Simulation summary

[r2SCAN+U] Ti3Ru2Ir3Si2O20 (Cmm2): volume = 10 Å³ per atom
[r2SCAN+rVV10] AgCu₂PO₄ (No. 2): volume = 12 Å³ per atom
[r2SCAN+rVV10] Mo₂CoAs₃ (No. 71): volume = 15 Å³ per atom
[HSE] BiNiO₃ (No. 146): volume = 11 Å³ per atom
[r2SCAN+rVV10] ZnAl₂S₄ (No. 82), NM calculation: volume = 21 Å³ per atom [experiment: ZnAl2S4 (Fd-3m): volume 17.88 Å³/atom (diffraction)]
[r²SCAN] Zn₃MnVN₄ (No. 5): volume = 12 Å³ per atom
[r2SCAN+rVV10] MgHfS2 (P63/mmc): volume = 17 Å³ per atom
[r²SCAN] SrCuC (Pmmn): volume = 20 Å³ per atom
[optB86b-vdW] CuBi (P63/m): volume = 23 Å³ per atom
[r²SCAN] Y₃VAl₁₂C₁₂ (No. 164): volume = 12 Å³ per atom
[r²SCAN] YAu₃O₆ (No. 166): volume = 17 Å³ per atom
[GGA-PBEsol] YCoC (No. 131): volume = 15 Å³ per atom
[r²SCAN] In₂IrO₅ (No. 7): volume = 12 Å³ per atom
[r²SCAN] MgV₃O₉ (No. 15): volume = 16 Å³ per atom
[r²SCAN] scheelite-type ZrGeO₄: volume = 10 Å³ per atom [experiment: volume 10.41 Å³/atom (diffraction)]
[r2SCAN+U] FeScTaO5 (Pbca): volume = 13 Å³ per atom